Simulation summary

crystal & space group & system & method & remark & calculated energy gap [eV] & experiment \\
\hline
clinopyroxene MgGeO3 & - & (001)-oriented surface, 10.2-Å-thick slab & DFT-PBEsol & - & 2.47 & bulk MgGeO3 (Pbca): optical gap 5.68 eV (polycrystal, 295 K, diffuse reflectance) \\
zircon-type ThGeO4 & - & - & DFT-PBEsol & - & 3.90 & - \\
W4S5Se3 & Cm, monoclinic & 2D sheet, 1-layer & HSE06@PBE & - & 2.36 & - \\
TaAs2 & C2/m, monoclinic & (100)-oriented surface, 12.3-Å-thick slab & DFT-PBEsol & - & 0.00 & - \\
Si5Ge3 & P-43m, cubic & - & DFT-PBEsol & - & 0.39 & - \\
Sn3SSe5 & Cm, monoclinic & 2D sheet, N = 2 layers & DFT (LDA) & - & 0.61 & bulk Sn3SSe5 (alloy, P-3m1): optical gap 1.41 eV (300 K, piezoreflectance) \\
Sr2NiWO6 & I4/m, tetragonal & - & DFT-HSE06 & not the ground state & 3.92 & optical gap 3.17 eV (from a Tauc plot for direct transitions, at room temperature, by diffuse reflectance, on a powder) \\
PbGeSe2 & Pmn21, orthorhombic & - & DFT-HSE06 & - & 0.93 & - \\
Cs & P63/mmc, hexagonal & (0001)-oriented surface, 13.2-Å-thick slab & DFT-PBEsol & - & 0.00 & bulk Cs (bcc, Im-3m): band gap 0 eV (a metal, no gap) \\
wurtzite AlP & - & (10-10)-oriented surface, 16.8-Å-thick slab & DFT-HSE06 & doubtful: the step to a band edge, which was taken from another method's bands, may not hold here & 2.56 & bulk AlP (phase not stated): band gap 2.45 eV (approximate) \\
β-TaNO & - & (001)-oriented surface, 5.1-Å-thick slab & DFT-PBE & - & 1.97 & bulk TaNO (P21/c): band gap 2.4 eV \\
LaSbTe & P4/nmm, tetragonal & - & DFT (LDA) & - & 0.00 & - \\
hexagonal diamond Si & - & (10-10)-oriented surface, hydrogen-terminated film, 16.6 Å thick & DFT-PBEsol & - & 0.50 & bulk Si (4H, P63/mmc): optical gap 1.2 eV (single crystal) \\
Na2SiO3 & Cmc21, orthorhombic & - & DFT-r2SCAN & - & 4.43 & - \\
Zr2HfTiGe4Si4 & C2, monoclinic & - & MS2 & - & 0.00 & - \\
Bi4Sb4S6Te3Se3 & Pm, monoclinic & - & HSE03 & - & 0.47 & - \\
Cd3SSeTe & Imm2 & (100) surface, 8.9 Å film & DFT-PBEsol & - & 1.11 & - \\
MgY2Ge2 & P4/mbm, tetragonal & - & DFT-PBEsol & - & 0.00 & - \\
Mn2FeCo5 & I4/mmm & - & DFT-PBE & - & 0.00 & - \\
TaNbO5 & Pmn21, orthorhombic & - & DFT-HSE06 & - & 3.53 & - \\
CuP2 & P21/c, monoclinic & (001)-oriented surface, 13.9-Å-thick slab & PBE+D3(BJ) & doubtful: the gap is so narrow that the bands may be crossed or inverted & 0.14 & bulk CuP2 (P21/c): band gap 1.55 eV (optical absorption edge at room temperature) \\
YScN2 & - & (110) film, about 10 Å thick ({100} on the underlying cubic axes), with Ga for the outermost Y & DFT-PBEsol & - & 0.24 & - \\
InAs & - & thin (110)-oriented layer, approx. thickness 11 Å, Sb instead of the outermost As & DFT (LDA) & - & 0.29 & - \\
Ag2O3 & Fdd2, orthorhombic & - & DFT-PBEsol & - & 0.41 & - \\